Simulation summary

[PBEsol] BaO3V (space group P63/mmc) (remark: the magnetic order is undecided): largest site-resolved magnetic moment = 0.66 Bohr magnetons, volume magnetization μ0M = 0.16 T, modulus of the electron spin polarization P(EF) = 61 %, energy of the lowest non-ferromagnetic order relative to the ferromagnetic state = 0.0 meV per magnetic atom
[vdW-DF-cx] TcTe2 (space group C2/m): largest site-resolved magnetic moment = 0.53 Bohr magnetons, volume magnetization μ0M = 0.00 T, modulus of the electron spin polarization P(EF) = 0.00 %, energy of the lowest non-ferromagnetic order relative to the ferromagnetic state = -12 meV per magnetic atom
[r2SCAN] MgMnO8Ti3Zn (space group R3m): largest site-resolved magnetic moment = 3.90 Bohr magnetons, volume magnetization μ0M = 0.23 T, modulus of the electron spin polarization P(EF) = 100 %, energy of the lowest non-ferromagnetic order relative to the ferromagnetic state = -16.4 meV per magnetic atom
[r2SCAN] Mn2C (space group Pnnm): largest site-resolved magnetic moment = 2.55 Bohr magnetons, volume magnetization μ0M = 1.95 T, modulus of the electron spin polarization P(EF) = 13 %, energy of the lowest non-ferromagnetic order relative to the ferromagnetic state = 75 meV per magnetic atom
[r2SCAN] L12 Fe3Ga (space group Pm-3m): largest site-resolved magnetic moment = 2.60 Bohr magnetons, volume magnetization μ0M = 1.75 T, modulus of the electron spin polarization P(EF) = 48 %, energy of the lowest non-ferromagnetic order relative to the ferromagnetic state = 155 meV per magnetic atom [experimental value: Fe3Ga (Fm-3m): ordered moment = 1.7 μB (for Fe)]
[r2SCAN+U] BiMnO5P (space group P-1): largest site-resolved magnetic moment = 4.21 Bohr magnetons, volume magnetization μ0M = 0.00 T, energy of the lowest non-ferromagnetic order relative to the ferromagnetic state = -2.4 meV per magnetic atom
[r2SCAN+U] CuO2Zn (space group P42/mmc): largest site-resolved magnetic moment = 0.66 Bohr magnetons, volume magnetization μ0M = 0.00 T, energy of the lowest non-ferromagnetic order relative to the ferromagnetic state = -12 meV per magnetic atom
[HSE06] B4HfV (space group Pbam): largest site-resolved magnetic moment = 0.61 Bohr magnetons, volume magnetization μ0M = 0.15 T
[r2SCAN] CuFeSc2 (space group Fm-3m): largest site-resolved magnetic moment = 1.72 Bohr magnetons, volume magnetization μ0M = 0.00 T, modulus of the electron spin polarization P(EF) = 0.00 %, energy of the lowest non-ferromagnetic order relative to the ferromagnetic state = -36 meV per magnetic atom
[r2SCAN] Fe3Ge2Mn3 (space group P-6m2): largest site-resolved magnetic moment = 3.56 Bohr magnetons, volume magnetization μ0M = 1.20 T, modulus of the electron spin polarization P(EF) = 26 %, energy of the lowest non-ferromagnetic order relative to the ferromagnetic state = -12 meV per magnetic atom
[r2SCAN] NaBa3RuS6 (space group R-3c): largest site-resolved magnetic moment = 1.74 Bohr magnetons, volume magnetization μ0M = 0.00 T, energy of the lowest non-ferromagnetic order relative to the ferromagnetic state = -22.1 meV per magnetic atom
[r2SCAN+U] Mo7O30Sm7 (space group P-1) (remark: 4f moments left out; the magnetic order is undecided): largest site-resolved magnetic moment = 0.54 Bohr magnetons, volume magnetization μ0M = 0.06 T, energy of the lowest non-ferromagnetic order relative to the ferromagnetic state = 0.0 meV per magnetic atom
[r2SCAN+U] IrNiO6PtRh (space group R3) (remark: the magnetic order is undecided): largest site-resolved magnetic moment = 1.66 Bohr magnetons, volume magnetization μ0M = 0.22 T, energy of the lowest non-ferromagnetic order relative to the ferromagnetic state = 0.0 meV per magnetic atom
[r2SCAN] RaFe2As2 (space group I4/mmm): largest site-resolved magnetic moment = 2.94 Bohr magnetons, volume magnetization μ0M = 0.00 T, modulus of the electron spin polarization P(EF) = 0.00 %, energy of the lowest non-ferromagnetic order relative to the ferromagnetic state = -301 meV per magnetic atom
[r2SCAN+U] MoNbO4 (space group P21212): largest site-resolved magnetic moment = 1.66 Bohr magnetons, volume magnetization μ0M = 0.00 T, energy of the lowest non-ferromagnetic order relative to the ferromagnetic state = -17 meV per magnetic atom
[r2SCAN] AgBi2Cu3O7 (space group P2/m) (remark: the magnetic order is undecided): largest site-resolved magnetic moment = 0.51 Bohr magnetons, volume magnetization μ0M = 0.05 T, modulus of the electron spin polarization P(EF) = 46 %